Q: What does DFT-PBEsol give for orthorhombic ordered Ga<sub>0.5</sub>Al<sub>0.5</sub>N (Pmmn, No. 59) (under +3% shear between [010] and [001]) (remark: without LO-TO splitting)?
A: The top zone-centre optical mode is 674 cm^-1.

Q: What does PET-OMat-S+D3(BJ) (machine-learned potential) give for hexagonal cesium silver gold telluride Cs<sub>2</sub>AgAuTe<sub>2</sub> (P-6m2, No. 187) (-1% uniaxial deformation along [0001]) (remark: without LO-TO splitting)?
A: The top zone-centre optical mode is 141 cm^-1.

Q: What does DFT-PBEsol give for orthorhombic PbSi<sub>7</sub>C<sub>2</sub>Ge<sub>6</sub> (Imm2, No. 44) (uniaxially strained by +1.6% along [001], zero transverse strain) (remark: without LO-TO splitting)?
A: The top zone-centre optical mode is 615 cm^-1.

Q: What does DFT-PBEsol give for tetragonal intermetallic LuMo<sub>5</sub> (P4/mmm, No. 123) (remark: without LO-TO splitting)?
A: The top zone-centre optical mode is 262 cm^-1.

Q: What does MACE-MPA-0 (machine-learned potential) give for trigonal ordered ZnS<sub>0.5</sub>Te<sub>0.5</sub> (P3m1, No. 156) (remark: without LO-TO splitting)?
A: The top zone-centre optical mode is 286 cm^-1.

Q: What does DFT (r2SCAN) give for MnIrCu2 (I4/mmm) (remark: without LO-TO splitting)?
A: The top zone-centre optical mode is 247 cm^-1.

Task: estimate the DFT-PBEsol result for tetragonal Hf<sub>2</sub>TaC<sub>2</sub>N (I4mm, No. 107) (remark: without LO-TO splitting).
Answer: top zone-centre optical mode 634 cm^-1

Task: estimate the GFN1-xTB (tight binding) result for rhombohedral indium gallium aluminum nitride In<sub>3</sub>GaAlN<sub>5</sub> (R3m, No. 160) (remark: without LO-TO splitting).
Answer: top zone-centre optical mode 518 cm^-1

Task: estimate the DFT-PBEsol result for trigonal magnesium zinc telluride MgZn<sub>5</sub>Te<sub>6</sub> (P3m1, No. 156) (+1.6% biaxial strain parallel to (10-10)) (remark: without LO-TO splitting).
Answer: top zone-centre optical mode 278 cm^-1

Q: What does PET-OMAD-S (machine-learned potential) give for cubic intermetallic Rh<sub>7</sub>Pt (Fm-3m, No. 225) (remark: without LO-TO splitting)?
A: The top zone-centre optical mode is 240 cm^-1.

Q: What does DFT-PBEsol give for trigonal AlBP<sub>2</sub> (P3m1, No. 156) (+1% uniaxial deformation along [1-100]) (remark: without LO-TO splitting)?
A: The top zone-centre optical mode is 694 cm^-1.

Q: What does r2SCAN+D3(BJ)-ATM give for monoclinic magnesium cadmium mercury telluride MgCdHg<sub>2</sub>Te<sub>4</sub> (Pm, No. 6) (remark: without LO-TO splitting)?
A: The top zone-centre optical mode is 249 cm^-1.

As measured, CaSi2 (layered Zintl phase, R-3m) at ambient pressure has a highest zone-centre phonon of 415 cm⁻¹ (powder, Raman spectroscopy).
Task: estimate the HISS result for AlB2-type CaSi2 (P6/mmm) (at 10 GPa) (remark: without LO-TO splitting).
Answer: top zone-centre optical mode 523 cm^-1

Task: estimate the DFT-PBEsol result for B20 PtAl (P2<sub>1</sub>3, No. 198) (under +1.5% shear between [110] and [001]) (remark: without LO-TO splitting).
Answer: top zone-centre optical mode 348 cm^-1

Q: What does DFT (r2SCAN) give for RbNaZnS2 (C2/c) (+5.4% shear strain between [010] and [100]) (remark: without LO-TO splitting)?
A: The top zone-centre optical mode is 333 cm^-1.

Q: What does PET-OMat-S (machine-learned potential) give for tetragonal calcium magnesium antimonide CaMgSb (I4/mmm, No. 139) (remark: without LO-TO splitting)?
A: The top zone-centre optical mode is 233 cm^-1.